Simulation summary

1. orthorhombic CrGaSe3 (Cmc21): PBEsol calculated band gap 0.52 eV
2. orthorhombic Hf3AlN (Cmcm): HSE06 calculated band gap 0.00 eV
3. orthorhombic In2SnMoO8 (0 1 0) (Cmmm), 10.4 Å film: HSE12 calculated band gap 2.73 eV
4. TiCoNiZn (F-43m), (110) surface, 8.1 Å film: HISS calculated band gap 0.00 eV
5. rhombohedral MgCd3S2Se2 (11-20) (R3m), 8.4 Å film: PBEsol calculated band gap 1.76 eV
6. monoclinic Mg2CdTe3 (0 1 0) (Cc), 13.7 Å film: HSE06 calculated band gap 2.85 eV
7. NiPtCu12 (P-1): HSE12s calculated band gap 0.00 eV
8. MnPdTe4 (C2/m): r2SCAN calculated band gap 0.00 eV
9. orthorhombic FePd3Cu (1 0 0) (Cmcm), 7.8 Å film: PBEsol calculated band gap 0.00 eV
10. trigonal Ru2RhAl3 (10-10) (P-3m1), 18.2 Å film: HSE06 calculated band gap 0.00 eV
11. GaN, (110) film, about 8 Å thick, with In for the outermost Ga: HSE06 calculated band gap 0.00 eV
12. Sr2Ag, (101) surface slab, about 10 Å thick, with La for the outermost Sr: HSE06 calculated band gap 0.00 eV
13. monoclinic Cs4TeSSe4 (Cm): HSE06 calculated band gap 1.89 eV
14. orthorhombic In2SeS (Imm2): PBEsol+D3(BJ) calculated band gap 0.59 eV
15. tetragonal Ti3FeIr2 (1 0 1) (P4/mmm), 11.2 Å film: HSE06 calculated band gap 0.00 eV
16. hexagonal TaMo3C2N2 (11-20) (P-6m2), 7.2 Å film: optB88-vdW calculated band gap 0.00 eV
17. rhombohedral Mg4Au2In (10-11) (R-3m), 11.9 Å film: HSE06 calculated band gap 0.00 eV
18. monoclinic Nb2RhS6 (C2/m), 2D sheet, 1 layer: WC calculated band gap 0.00 eV
19. hexagonal Cu7Zn2 (P-62m): GAM calculated band gap 0.00 eV
20. tetragonal VCu2 (1 1 0) (I4/mmm), 8.8 Å film: HSE06 calculated band gap 0.00 eV
21. BaMg3 (Fm-3m), (110) surface, 11.0 Å film: HSE06 calculated band gap 0.00 eV
22. orthorhombic bismuth(III) fluoride (1 0 0) (Pnma), 16.3 Å film: HSE12s calculated band gap 5.81 eV
23. monoclinic Ti2WCu4Al (P21/m): r2SCAN+SOC calculated band gap 0.00 eV
24. rhombohedral Pd5Sn (10-10) (R32), 5.5 Å film: HSE06 calculated band gap 0.00 eV
25. Ag3SbO4 (P4122): HISS calculated band gap 1.92 eV
26. trigonal AgCuAl4 (P3m1): HSE06 calculated band gap 0.00 eV
27. α-lithium magnesium nitride (1 1 0) (F-43m), 3.5 Å film: GW (G₀W₀@r2SCAN) calculated band gap 2.57 eV [experimental value: bulk LiMgN (alloy, Fm-3m): band gap = 3.2 eV (photoacoustic spectroscopy)]
28. B8 magnesium telluride: HSE12s calculated band gap 1.40 eV [experimental value: MgTe (phase not stated): band gap = 3.6 eV]
29. MgCd3Zn2S6, (10-10) surface slab, about 12 Å thick ({11-20} on the underlying hexagonal axes), with O for the outermost S: r2SCAN calculated band gap 2.40 eV
30. tetragonal CrRh2 (0 0 1) (I41/amd), 16.9 Å film: PBEsol calculated band gap 0.00 eV
31. hexagonal ScV2B6 (10-10) (P6/mmm), 9.1 Å film: r2SCAN+D3(BJ)-ATM calculated band gap 0.00 eV
32. cubic SrPtIn (P213): vdW-DF3-opt1 calculated band gap 0.00 eV